C3H5N7O5 (P21): theory against experiment

Volume: calculated: r²SCAN+rVV10 9.43 Å³/atom | expt.: 9.74 Å³/atom (90 K, diffraction)